{"formula": "rhombohedral SnBi2Se4", "sg": "R-3m", "xc": "r2SCAN+rVV10", "shear modulus [GPa]": 23, "tensile modulus [GPa]": 56}
{"formula": "triclinic WLa4Si5O18", "sg": "P1", "xc": "r2SCAN meta-GGA", "volume per atom [Å³/atom]": 15.1}
{"formula": "orthorhombic In9Ag2Sr3", "sg": "Immm", "xc": "r2SCAN meta-GGA", "magnetic moment [μB/atom]": 0.00}
{"formula": "Np2Ru3Ge", "sg": "R-3m", "xc": "r2SCAN meta-GGA", "bulk modulus B [GPa]": 155}
{"formula": "trigonal ZnBaO2", "sg": "P3121", "xc": "HSE06 hybrid DFT", "magnetic moment [μB/atom]": 0.00}
{"formula": "perovskite GaYO3", "xc": "HSE06 hybrid DFT", "computed bandgap [eV]": 5.83}
{"formula": "tetragonal Al7MgLa2", "sg": "P-4m2", "case": "(100) facet", "xc": "r2SCAN meta-GGA", "surface energy [J m⁻²]": 0.98}
{"formula": "orthorhombic HgErRbTe3", "sg": "Cmcm", "xc": "r2SCAN meta-GGA", "formation enthalpy [eV atom⁻¹]": -1.15}
{"formula": "YRhGe2", "sg": "Immm", "case": "(103) surface", "xc": "r2SCAN meta-GGA", "surface energy [J m⁻²]": 1.23}
{"formula": "tetragonal CuCo3Sc4", "sg": "P4/mmm", "xc": "r2SCAN meta-GGA", "formation enthalpy [eV atom⁻¹]": -0.30}
{"formula": "monoclinic Ta2TiSe7", "sg": "C2/m", "xc": "r2SCAN+D4", "D_calc [g/cm3]": 7.24, "energy relative to competing phases [meV per atom]": 48, "electronic density of states at the Fermi level N(EF) [per eV per atom]": 0.23}
{"formula": "orthorhombic CrNiO4", "sg": "Cmcm", "case": "(010) facet", "xc": "r2SCAN meta-GGA", "surface energy [J m⁻²]": 0.77}
{"formula": "Zn5SeS4", "sg": "I-4", "case": "(310) surface", "xc": "r2SCAN meta-GGA", "surface energy [J m⁻²]": 0.70}
{"formula": "tetragonal Co4Mn3Ge", "sg": "I4/mmm", "case": "(105) facet", "xc": "r2SCAN meta-GGA", "work function [eV]": 4.18}
{"formula": "orthorhombic CoMoTi4", "sg": "Cmmm", "xc": "r2SCAN meta-GGA", "bulk modulus B [GPa]": 135}
{"formula": "PbTi2O6", "sg": "C2/m", "case": "element: O", "xc": "r2SCAN+U", "surface oxygen vacancy formation energy [eV]": 0.36}
{"formula": "Sc2IrCd", "sg": "Pmmm", "xc": "r2SCAN meta-GGA", "surface energy γ of the lowest-energy face in its most stable termination [J m⁻²]": 1.02, "work function Φ for the most stable facet and termination [eV]": 3.61}
{"formula": "monoclinic Sc8Si7O28As", "sg": "Cm", "xc": "r2SCAN0", "volume per atom [Å³/atom]": 11.5}
{"formula": "hexagonal Ga3Ti2Zr3", "sg": "P63/mcm", "case": "(21-30) facet", "xc": "r2SCAN meta-GGA", "work function [eV]": 4.05}
{"formula": "β-CdP2", "sg": "P43212", "xc": "r2SCAN meta-GGA", "volume per atom [Å³/atom]": 23.3, "observed": "volume 23.04 Å³/atom (diffraction)"}
{"formula": "orthorhombic Ni3CuO6", "sg": "Cmmm", "xc": "r2SCAN meta-GGA", "bulk modulus B [GPa]": 222}
{"formula": "triclinic Be7Cd16PbO24", "sg": "P1", "case": "spin-restricted", "xc": "r2SCANh", "formation enthalpy [eV atom⁻¹]": -1.63}
{"formula": "orthorhombic Sn3In2Ba3", "sg": "Cmcm", "xc": "r2SCAN+rVV10", "bulk modulus B [GPa]": 32}
{"formula": "tetragonal CdMg7Ag16O32", "sg": "I-4", "case": "spin-restricted", "xc": "r2SCAN meta-GGA", "volume per atom [Å³/atom]": 11.5}